Simulation summary

crystal	symmetry	system	theory	result	expt.
orthorhombic Sb2Se3	-	temperature: 300	r²SCAN+rVV10	lattice thermal conductivity along the c axis at 300 K (BTE, r2SCAN) 0.72 W/mK	thermal conductivity = 1 W/(m K) (300 K)
Bi3Co2NbO9	Pc	-	r²SCAN+U	total magnetic moment per atom 0.00 μ_B/atom	-
AsBi4Mg5Se15Y15	#25	-	r²SCAN+rVV10	ρ 5.97 g/cm3; E_compound − E_competing phases 87 meV/atom; crystal binding energy relative to isolated atoms 4.85 eV atom⁻¹; N(EF) 0.29 per eV per atom	-
Fe2GeMnO6	#146	-	r²SCAN+U	max. atomic moment 4.01 μ_B; saturation magnetization 0.57 T; E(lowest non-FM order) − E(FM) -130.3 meV per magnetic atom	-
Ca3N2	#12	-	r²SCAN	shear modulus μ 35 GPa; Young's modulus E 91 GPa	-
(103)-oriented La2O4TeTh surface	#123	-	r²SCAN+rVV10	surface energy per unit area 0.99 J/m^2	-
Ag3In3Mg2S8	#166	-	r²SCAN	shear modulus μ 33 GPa; Young's modulus E 87 GPa	-
Al2Au3CuGa2Te8	#3	-	r²SCAN+rVV10	lattice thermal conductivity along the a axis at 300 K from the Boltzmann transport equation with r2SCAN 0.27 W/mK; κph(300 K) parallel to b from the Peierls–Boltzmann equation at the r²SCAN level 0.92 W/mK; lattice thermal conductivity along the c axis at 300 K (BTE, r2SCAN) 0.81 W/mK; phonon mean-free-path at a normalised accumulated thermal conductivity of 0.5 at 300 K (Peierls–Boltzmann equation, r²SCAN) 12.6 nm; Tr(κL)/3 of the isotopically pure material at 300 K (BTE, r2SCAN functional) 0.67 W/mK; 4-phonon to total scattering rate ratio for heat-carrying modes (phonon BTE, r2SCAN, 300 K) 24.1 %	-
AlCu4S5	#82	-	r²SCAN	cell volume per atom 17.8 Å³/atom	-
NbO2Ti	#166	-	r²SCAN+U, with independent particles	extinction coefficient κ of the film at a wavelength of 365 nm 2.21; thin-film refractive index (n) at λ = 365 nm 1.78	-
half-Heusler ZrNiGe	F-43m	temperature: 300, grain: 20	r²SCAN+rVV10	lattice thermal conductivity along the c axis at 300 K (BTE, r2SCAN) 21.38 W/mK	-
(100)-oriented rock salt BaSe surface	#225	-	r²SCAN+rVV10	surface energy per unit area 0.44 J/m^2	-